formula	symmetry	case	method	remark	result	experiment
CsRbTeI6	F-43m, #216	uniaxial [001] strain of +3%	DFT (PBEsol)	-	average electron effective mass 0.24 m_0	-
aluminum gallium arsenide (Al4Ga3As7)	R3m, #160	R3m-ordered, unlike-pair fraction 14%	DFT (LDA)	doubtful: it includes the strain energy of another functional's geometry	formation energy -0.4 eV atom⁻¹	-
GeSi5N8	Pm, #6	uniaxial [100] strain of +0.8%	GFN1-xTB (tight binding)	-	strain energy E_s 0.460 meV per atom; uniaxial normal stress (compression negative) 1.608 GPa	-
cobalt palladium silicide (CoPd3Si4)	P4mm, #99	-	SevenNet-l3i5 (machine-learned potential)	-	V/N 14 Å^3/atom	-
Ba2ZrTiO6	P4mm	-	revTPSS	-	calculated band gap E_g 2.0 eV	Ba2ZrTiO6 (alloy, Pm-3m): band gap 3.3 eV (diffuse reflectance)
Ti3Ta2VN6	Amm2	-	DFT (PBE)	-	V/N 10 Å^3/atom	-
barium niobium sulfide (BaNbS3)	P63/mmc, #194	-	DFT (r2SCAN)	-	DOS near E_F (about ±0.2 eV) 0.296 states/eV per atom; G_VRH 12.33 GPa; aggregate Young's modulus Y (VRH) 34.32 GPa; C11 85.71 GPa; C12 35.10 GPa; C13 22.42 GPa	-
indium gallium aluminum antimonide (In3GaAlSb5)	Cm, #8	-1.5% biaxial strain parallel to (100)	DFT (PBE)	-	V/N 33 Å^3/atom	-
Li2MgC2O6	R-3, #148	-	MACE-MPA-0 (machine-learned potential)	without LO-TO splitting	ω_max(Γ) 1380 cm^-1	-
Mg3Cd intermetallic	Pm-3m, #221	uniaxial ε_[001] = +2.4%, ε_⊥ = 0	DFT (PBEsol)	without LO-TO splitting	ω_max(Γ) 245 cm^-1	-
vanadium cobalt nickel silicide (VCoNiSi6)	I4mm, #107	-	MACE-MPA-0 (machine-learned potential)	-	formation energy -0.3 eV atom⁻¹	-
Ti2SSe3	P3m1, #156	-	PBE+D3(BJ)	-	G_VRH 17.95 GPa; aggregate Young's modulus Y (VRH) 47.56 GPa; C11 128.1 GPa; C12 43.26 GPa; C13 19.47 GPa; C33 46.25 GPa	-
In3PAs2	P3m1, #156	-	DFT (LDA)	doubtful: the k-mesh, or the interpolation on it, may be too coarse	longitudinal wave speed c_L in a polycrystal 4.221 km/s; shear sound speed (polycrystalline) 2.166 km/s; Debye temperature from elastic constants 241.5 K	-
GeSc2Te4	-	sheet	rev-vdW-DF2	-	lattice parameter along the a axis 4.074 Å; mean NN distance 2.842 Å; height difference Δz between the highest and lowest atoms 10.99 Å; shortest bond length from Te to its first coordination sphere 2.778 Å; longest Te bond length in the first coordination shell 3.029 Å	-
MnZn4 intermetallic	Im-3m, #229	-	DFT (PBEsol)	not the ground state	highest spin magnetic moment among all atomic sites 2.776 Bohr magnetons	-
CeAsO	P4/nmm, #129	-	DFT (r2SCAN)	doubtful: the cells may be in different spin or electronic states, so their differences needn't come from the stated change	DOS near E_F (about ±0.2 eV) 0.422 states/eV per atom; spin polarisation near the Fermi level 57.62 %; highest spin magnetic moment among all atomic sites 0.876 Bohr magnetons	-
silver indium sulfide (AgIn5S8)	F-43m, #216	-	DFT (PBEsol)	-	V/N 23 Å^3/atom	-
zirconium tantalum cobalt silicide (ZrTaCoSi2)	I-4m2, #119	-	PET-OMat-S (machine-learned potential)	-	C44 40.50 GPa	-
BaMgSeTe	R3m	-	SevenNet-l3i5+D3(BJ) (machine-learned potential)	-	K_0 44 GPa	-
LiPd2Mg intermetallic	Fm-3m, #225	-	DFT (r2SCAN)	-	V/N 14 Å^3/atom	-
WSSe	P-3m1, #164	+2.4% biaxial strain in (0001), no Poisson relaxation	r²SCAN+rVV10	-	calculated direct band gap 1.544 eV	WSSe (alloy, P63/mmc): optical gap 1.77 eV (1 layer, micro-photoluminescence peak)
TiPtS2Se2	P3m1, #156	-	optB88-vdW	-	DOS near E_F (about ±0.4 eV) 0.231 states/eV per atom	-
strontium calcium fluoride (SrCa2F6)	I4/mmm, #139	+1% biaxial strain parallel to (001)	r²SCAN+D3(BJ)	-	total (electronic + ionic) dielectric constant 7	-
CdZnSSe	R3m, #160	+1% biaxial strain parallel to (0001)	PET-OMat-S (machine-learned potential)	-	lowest Γ-point phonon frequency excluding acoustic modes (imaginary reported as negative) 48.29 cm^-1	-
CdI2-type MgI2	P-3m1, #164	-0.8% biaxial strain parallel to (0001)	r²SCAN+D3(BJ)	-	lowest Γ-point phonon frequency excluding acoustic modes (imaginary reported as negative) 67.02 cm^-1	-
Ta2Mo2Co11Ni intermetallic	Amm2, #38	-	DFT (PBEsol)	-	magnetic moment 0.2 Bohr magnetons per atom	-
indium gallium oxide (InGaO3)	R-3, #148	-	DFT (PBEsol)	-	m_h* (harmonic average over directions) 1.661 m_0	-
Mn2CuNiIn8 intermetallic	P422, #89	-	PW91	doubtful: it includes the strain energy of another functional's geometry	formation energy 0.0 eV atom⁻¹	-
strontium manganese oxide (Sr3Mn2O8)	R-3m, #166	in the unit cell of Ba3Mn2O8	hybrid DFT (HSE06)	-	highest spin magnetic moment among all atomic sites 1.829 Bohr magnetons	-
cubic perovskite BaZrO3	-	+1% biaxial strain parallel to (110)	MACE-MPA-0+D3(BJ) (machine-learned potential)	-	strain energy E_s 2.737 meV per atom; average of the two in-plane principal stresses (tension taken as positive) 2.842 GPa	-
MgZnO2	P-4m2	-	PET-MAD-S 1.6+D3(BJ) (machine-learned potential)	-	lowest Γ-point phonon frequency excluding acoustic modes (imaginary reported as negative) 188.6 cm^-1	-
gold cobalt bismuth oxide (AuCo2BiO4)	C2/m, #12	-3% biaxial strain parallel to (001)	DFT (PBEsol)	-	DOS near E_F (about ±0.2 eV) 0.316 states/eV per atom; average of the two in-plane principal stresses (tension taken as positive) -9.373 GPa	-